{"formula": "costibite (cobalt antimony sulfide)", "case": "(100) face, 5.4 Å slab", "xc": "DFT-PBE", "net spin moment [μB/atom]": 0.2}
{"formula": "orthorhombic Mg₃RuC₄(100) surface", "sg": "Immm, #71", "case": "8.5 Å slab", "xc": "r2SCAN+D3(BJ)", "N(E) within ~0.2 eV of E_F [states/eV per atom]": 0.301}
{"formula": "WC-type NbN", "sg": "P-6m2", "case": "(11-20) surface, 10.3 Å film", "xc": "DFT-PBEsol", "mean NN distance [Å]": 2.152, "slab thickness between the outermost nuclei [Å]": 8.613, "shortest interatomic distance d_min [Å]": 2.044}
{"formula": "CaCeZr2O7", "sg": "Imma", "case": "La substituting for Zr (site 2 of 2), 1 in 8", "xc": "MACE-MPA-0 (machine-learned potential)", "substitutional energy [eV]": 1.3}
{"formula": "orthorhombic Ga₂AlSb₃", "sg": "C222₁, #20", "xc": "DFT-PBEsol", "lattice constant a [Å]": 6.127, "b lattice parameter [Å]": 18.38, "unit cell dimension c [Å]": 6.127, "density ρ [g/cm3]": 5.118, "mean NN distance [Å]": 2.649, "shortest interatomic distance d_min [Å]": 2.645}
{"formula": "BAs", "sg": "P63/mmc", "case": "sheet, 1 layer", "experiment": "bulk BAs (F-43m): smallest direct gap = 4.12 eV (298 K, ellipsometry)", "xc": "DFT (r2SCAN)", "calculated smallest direct gap [eV]": 1.000}
{"formula": "monoclinic Ta₂TiVSe₈", "sg": "C2/m, #12", "xc": "vdW-DF-C09", "N(E) within ~0.4 eV of E_F [states/eV per atom]": 0.539, "near-E_F spin polarization [%]": 32.36, "largest single-site spin moment (m_max) [μB]": 1.665}
{"formula": "monoclinic ordered Mg₀.₅Cd₀.₅Cl₂", "sg": "C2/m, #12", "xc": "PBE+D3(BJ)", "calculated VBM–CBM gap [eV]": 3.9}
{"formula": "trigonal tin dioxide(0001) surface", "sg": "P3₁21, #152", "case": "10.4 Å slab", "experiment": "SnO2 (rutile, P42/mnm): ionisation energy = 8.5 eV", "xc": "HSE06@PBE", "ionization potential (IP) [eV]": 8.7}
{"formula": "galena (lead(II) sulfide)", "sg": "Fm3̄m, #225", "case": "neutral sulfur-on-lead antisite defect, S-rich limit, 32-atom supercell", "xc": "rSCAN", "remark": "doubtful: it includes the strain energy of another functional's geometry", "defect formation enthalpy ΔH_f [eV]": 1.8}
{"formula": "rhombohedral ordered Zn₀.₇₅Cd₀.₂₅Cl₂", "sg": "R3̄m, #166", "xc": "DFT (LDA)", "elastic constant C33 [GPa]": 31.67, "elastic constant C44 [GPa]": 6.79, "VRH Poisson's ratio": 0.297}
{"formula": "gallium selenide", "case": "two-dimensional structure, biaxial strain ε_∥ = -1%", "xc": "PBE+D3(BJ)", "ionization potential (IP) [eV]": 5.9}
{"formula": "TiVO4", "sg": "Cmmm", "case": "(010) surface, 6.5 Å film", "xc": "AM05", "N(E) within ~0.2 eV of E_F [states/eV per atom]": 0.313, "near-E_F spin polarization [%]": 98.44, "largest single-site spin moment (m_max) [μB]": 0.951}
{"formula": "monoclinic TiMoAl₆", "sg": "C2/m, #12", "case": "neutral molybdenum-on-aluminum antisite defect (next to 8 Al, 1 Mo and 3 Ti), 24-atom supercell, elemental reference states", "xc": "DFT-PBEsol", "defect formation enthalpy ΔH_f [eV]": 1.3}
{"formula": "monoclinic TaSn₃Se₈", "sg": "P2/m, #10", "case": "two-dimensional structure, number of layers: 1", "xc": "PBE+D3(BJ)", "cleavage energy [J m⁻²]": 0.4}
{"formula": "hcp germanium(0001) surface", "sg": "P6₃/mmc, #194", "case": "12.5 Å slab", "xc": "DFT-PBEsol", "N(E) within ~0.2 eV of E_F [states/eV per atom]": 0.537}
{"formula": "trigonal AgGaSeTe(112̄0) surface", "sg": "P3m1, #156", "case": "7.7 Å slab", "xc": "PBE+D3(BJ)", "CBM depth below vacuum [eV]": 4.3}
{"formula": "2H-silver(0001) surface", "case": "11.8 Å slab", "experiment": "Ag (Fm-3m): mean surface energy = 1.14 J/m²", "xc": "DFT (LDA)", "specific surface energy [J m⁻²]": 1.2}
{"formula": "triclinic Si₇C", "sg": "P1̄, #2", "case": "carbon-site boron, on 1 of 4 sublattice sites", "xc": "DFT-PBEsol", "remark": "doubtful: it relaxed to a cell whose proportions differ from the given one's by over 8%", "substitutional energy [eV]": -0.8}
{"formula": "TiSb2", "sg": "I4/mcm", "case": "Mo substituting for Ti, 1 in 8", "xc": "DFT (r2SCAN)", "N(E) within ~0.4 eV of E_F [states/eV per atom]": 0.476}
{"formula": "rhombohedral ordered Sn₀.₃₇₅Ge₀.₆₂₅", "sg": "R3, #146", "case": "germanium-site silicon (next to 4 Ge), on 1 of 20 sublattice sites", "xc": "rev-vdW-DF2", "substitutional energy [eV]": 0.3}
{"formula": "hcp zirconium", "xc": "DFT-PBE", "N(E) within ~0.2 eV of E_F [states/eV per atom]": 1.025, "average Fermi velocity [10⁵ m/s]": 3.266}
{"formula": "orthorhombic ordered Si₀.₅Ge₀.₅(001) surface", "sg": "Pmma, #51", "case": "11.2 Å thick hydrogen-passivated film", "xc": "HSE06@PBE", "CBM depth below vacuum [eV]": 3.4}
{"formula": "GeSc₂SeTe₃", "case": "neutral tellurium vacancy (site 2 of 3) in a sheet, cell size N_atoms = 28", "xc": "DFT-PBEsol", "remark": "doubtful", "workfunction [eV]": 5.5}
{"formula": "Mg4HfN4", "sg": "P-43m", "case": "neutral Hf-on-Mg antisite (site 1 of 2), 36-atom cell, from the pure elements", "xc": "MACE-MPA-0+D3(BJ) (machine-learned potential)", "defect formation enthalpy ΔH_f [eV]": -0.3}
{"formula": "WMoN2", "sg": "Pmm2", "case": "neutral Mo vacancy, 32-atom cell", "xc": "DFT (r2SCAN)", "N(E) within ~0.4 eV of E_F [states/eV per atom]": 0.446}
{"formula": "VWSi4", "sg": "Cmmm", "case": "(010) surface, 3.9 Å film", "xc": "r2SCAN+rVV10", "N(E) within ~0.2 eV of E_F [states/eV per atom]": 1.119}
{"formula": "tetragonal Zr₄CoAu(100) surface", "sg": "I422, #97", "case": "10.0 Å slab", "xc": "MACE-MPA-0 (machine-learned potential)", "specific surface energy [J m⁻²]": 1.6}
{"formula": "rhombohedral ordered Cs₀.₅Rb₀.₅H(112̄0) surface", "sg": "R3̄m, #166", "case": "10.7 Å slab", "xc": "revTPSS", "ionization potential (IP) [eV]": 3.2}
{"formula": "trigonal Hf₂TiC₃", "sg": "P3̄m1, #164", "case": "titanium-site niobium, on 1 of 4 sublattice sites", "xc": "DFT (LDA)", "N(E) within ~0.4 eV of E_F [states/eV per atom]": 0.185}
{"formula": "potassium chloride(001) surface", "case": "9.4 Å slab", "experiment": "KCl (Fm-3m): electron affinity = 0.413 eV", "xc": "PBE0@PBE", "CBM depth below vacuum [eV]": 0.7}
{"formula": "monoclinic Tl₂Ga₂SeTe₂S", "sg": "Pm, #6", "xc": "DFT-PBEsol", "remark": "doubtful: the cell and its end members may not have kept one structure", "enthalpy of mixing ΔH_mix from the Pma2 end members Tl₂Ga₂SeTe₃ and Tl₂Ga₂SeS₃ [meV/atom]": 12.58}